DFT results

Mg$_3$BeS$_2$Se$_2$ (No. 160) by DFT-HSE06 -> computed lowest direct band-gap energy E$_{dir}$ 3.571 eV
SiSn (No. 38) by MS1 -> DOS near E$_F$ (about ±0.2 eV) 0.029 states/eV per atom
YZn5Sb (P4/mmm) by DFT-r2SCAN -> volume per atom 20.0 A^3/atom
RuIr (No. 51) by DFT-HSE06 -> computed energy band gap 0.00 eV
2H-SiC (P63mc) by DFT-PBEsol -> minimum optical phonon frequency ω$_{min}$ at the Γ point (imaginary modes negative) 253.4 1/cm, mean high-frequency relative permittivity 7.128, long-wavelength refractive index n$_∞$ averaged over polarisation directions 2.670, n$_e$ − n$_o$ 0.070 [measured: electronic permittivity 6.84 (along c, long-wavelength limit of Cauchy fit to measured indices), refractive index 2.6686 (2H, at 500 nm); SiC (phase not stated): size of the birefringence 0.043 (single crystal, at 589 nm)]
Sc$_3$InN$_4$ (No. 12) by DFT-r2SCAN -> density 5.388 g/cm3, average nearest-neighbor distance ⟨d$_{NN}$⟩ 2.241 Å, unit-cell parameter a 10.64 Å, b 3.226 Å, cell parameter along the c axis 5.570 Å, angle β between the conventional lattice vectors a and c 99.77 °
LaAlSe$_2$ (No. 6) by DFT-PBEsol -> volume per atom 23.8 A^3/atom
BaPbF$_6$ (No. 166), in the BaMoF$_6$ lattice by DFT-PBEsol -> minimum optical phonon frequency ω$_{min}$ at the Γ point (imaginary modes negative) -83.49 1/cm
Co$_3$PtN (No. 221) by DFT-r2SCAN -> minimum optical phonon frequency ω$_{min}$ at the Γ point (imaginary modes negative) 129.3 1/cm
Ca2PdAu (Fm-3m), +1% biaxial strain in the (110) plane by MS2 -> DOS near E$_F$ (about ±0.2 eV) 0.442 states/eV per atom, mean carrier speed at the Fermi energy 7.179 10⁵ m/s, strain energy 1.294 meV/atom, mean in-plane stress σ$_∥$ (positive = tensile) 0.887 GPa
Nb$_3$Pd (No. 223) by DFT-r2SCAN -> volume per atom 17.3 A^3/atom
FeAuNi (No. 107) by PBEsol+DMFT -> maximum PM-phase persistent d-shell moment 2.579 μB, highest instantaneous on-site magnetic moment of the d electrons 2.775 μB
Ni$_5$SiAs (No. 123), under uniaxial strain of +1% in the [001] direction, other dimensions fixed by DFT-HSE06 -> computed energy band gap 0.00 eV
MgScZnSn (No. 216) by DFT-PBEsol -> DOS near E$_F$ (about ±0.2 eV) 0.758 states/eV per atom, mean carrier speed at the Fermi energy 4.998 10⁵ m/s, elastic stiffness c11 49.96 GPa, elastic stiffness c12 69.16 GPa, elastic stiffness c44 19.14 GPa, Drude plasma energy ħω_p averaged over directions 5.823 eV
SrNiSi$_2$ (No. 166) by MACE-MPA-0 (machine-learned potential) -> minimum optical phonon frequency ω$_{min}$ at the Γ point (imaginary modes negative) 123.7 1/cm
As$_2$O$_3$ (No. 159) by DFT-PBEsol (remark: without LO-TO splitting) -> top zone-centre optical mode 742 1/cm [measured: As2O3 (P21/c): highest zone-centre phonon 814 cm⁻¹ (Raman)]